## RhCo (space group P-6m2), Pd substituting for Co, 8.33% Pd
DFT-PBE results
density of states N(E) averaged over approximately E$_F$ ± 0.4 eV: 1.175 states/eV per atom
spin polarisation near the Fermi level: -21.56 %
total magnetic moment per cell: 29.17 μB
maximum local spin moment: 2.006 μB

## ordered HgS$_{0.5}$Se$_{0.5}$ (space group P3m1, no. 156), (11$\bar{2}$0) surface, thickness t = 8.5 Å
LAK results
ionization potential: 5.8 eV

## Ti2SiO6 (space group C2)
DFT-PBEsol results
average volume per atom: 18 Å³ per atom

## ordered PtZn$_{0.5}$Hg$_{0.5}$Si$_2$ (space group P$\bar{3}$m1, no. 164)
DFT-PBEsol results
remark: doubtful: the cell and its end members may not have kept one structure
energy relative to the composition-weighted average of PtZnSi$_2$ and PtHgSi$_2$ in their P$\bar{3}$m1 forms: -5.026 meV atom⁻¹

## Hf$_4$CP$_4$ (space group I4/mmm, no. 139), (100) surface, thickness t = 9.1 Å
DFT-PBEsol results
calculated min. direct gap: 0.172 eV

## In3Al2P5 (space group R3m), (11-20) surface, 6.1 Å film
DFT-PBE results
calculated min. direct gap: 0.669 eV
experimental value: In3Al2P5 (alloy, P63mc): band gap = 2.23 eV (nanostructure, 300 K, photoluminescence)

## HfScGaAl (space group Imma, no. 74)
DFT-PBE results
calculated bandgap energy: 0.0 eV

## Ni3Sn2Sb2 (space group C2/m), Si substituting for Sb, under -1% of biaxial strain in the (001) plane (on the ordered crystal's own axes), 25% Si
DFT-PBE results
density of states N(E) averaged over approximately E$_F$ ± 0.4 eV: 0.411 states/eV per atom